Simulation summary

PBEsol gives LaOs₂Al₂B in No. 123 (remark: without LO-TO splitting) a highest zone-center phonon frequency of 626 cm-1.
r2SCAN predicts that MgPb₃S₂Se₂ in No. 25 (remark: without LO-TO splitting) has a highest zone-center phonon frequency of 213 cm-1.
r2SCAN predicts that Rb2LiIrBr6 in P-3m1 (+1.2% biaxial strain in the (11-20) plane) (remark: without LO-TO splitting) has a highest zone-center phonon frequency of 264 cm-1.
r2SCAN predicts that Hf2AlC in R-3m (remark: without LO-TO splitting) has a highest zone-center phonon frequency of 600 cm-1.
MACE-MPA-0 (machine-learned potential) predicts that TaMo₆ in No. 166 (+2% equibiaxial strain in (0001), other strain components zero) (remark: without LO-TO splitting) has a highest zone-center phonon frequency of 202 cm-1.
PET-OMat-S+D3(BJ) (machine-learned potential) gives In₃GaSe₃S in No. 160 (remark: without LO-TO splitting) a highest zone-center phonon frequency of 266 cm-1.
MACE-MPA-0 (machine-learned potential) gives YMn₂In in No. 160 (remark: without LO-TO splitting) a highest zone-center phonon frequency of 221 cm-1.
PBEsol gives TaNi₆Cd in No. 123 (remark: without LO-TO splitting) a highest zone-center phonon frequency of 261 cm-1.
r2SCAN+D3(BJ) predicts that Zr2Mo2CN in P2/m (remark: without LO-TO splitting) has a highest zone-center phonon frequency of 669 cm-1.
HSE06 predicts that Cs₄Cd₂SnSi in No. 38 (same cell size and shape as Cs₄Zn₂SnSi) (remark: without LO-TO splitting) has a highest zone-center phonon frequency of 298 cm-1.
PET-OMat-S+D3(BJ) (machine-learned potential) predicts that ZrMo₂O₈ in No. 12 (remark: without LO-TO splitting) has a highest zone-center phonon frequency of 945 cm-1.
N12 predicts that zinc-blende GaSb in No. 216 (remark: without LO-TO splitting) has a highest zone-center phonon frequency of 217 cm-1. In experiments on it, the highest zone-centre phonon is 225.6 cm⁻¹ (zinc blende, Raman scattering).
rigid-ion Morse (force field) gives MgZr₂O₅ in No. 63 (remark: without LO-TO splitting) a highest zone-center phonon frequency of 898 cm-1.
PBEsol predicts that SnS₂ in No. 227 (shear strain of +5.4% between the [001] and [110] directions) (remark: without LO-TO splitting) has a highest zone-center phonon frequency of 324 cm-1. Experiment gives unstrained SnS2 (P-3m1) a highest zone-centre phonon of 339 cm⁻¹ (single crystal, room-temperature far-infrared reflectivity).
BEEF-vdW gives TeO₂ in No. 15 (remark: doubtful: it relaxed to a cell whose proportions differ from the given one's by over 8%; without LO-TO splitting) a highest zone-center phonon frequency of 646 cm-1. As measured, TeO2 (alpha-TeO2 tetragonal, P41212) has a highest zone-centre phonon of 784 cm⁻¹ (single crystal, polarized Raman).
r2SCAN predicts that half-Heusler TaFeSb in F-43m (+2.4% biaxial strain in the (111) plane) (remark: without LO-TO splitting) has a highest zone-center phonon frequency of 277 cm-1.